Computed values

crystal; symmetry; case; functional; V/N [Å3/atom]; expt.
Ga7Sb3As4; R3m; -; MACE-MPA-0 (machine-learned potential); 26.3; -
Ru3Al3Ti2; R-3m; -; PBEsol; 14.5; -
ZnFe3; R-3m; FM ordering; r2SCAN; 12.4; -
ordered BaHf0.5Zr0.5F6; C222; +0.5% (100) biaxial strain; PBEsol; 14.8; -
spinel Ni2MgO4; -; -; r2SCAN; 9.9; -
Sc3Ge4; Cmcm; -; PBEsol; 18.4; -
TaHfSeTe3; Pm; -; r2SCAN+rVV10; 27.5; -
WTi2Ge2; P4/mbm; -; HSEsol; 15.0; -
Ag5CuAs2S8; C2; at p = 1.5 GPa; SevenNet-0 (machine-learned potential); 21.8; -
C16H11IO; P1; -; r2SCAN+D3(BJ); 10.9; -
ordered Cd0.75Hg0.25S0.5Te0.5; Pm; -; MACE-MPA-0 (machine-learned potential); 31.4; -
simple cubic phosphorus; -; -; r2SCAN+rVV10; 14.3; P (Cmce): volume 19.03 Å³/atom (293 K, diffraction)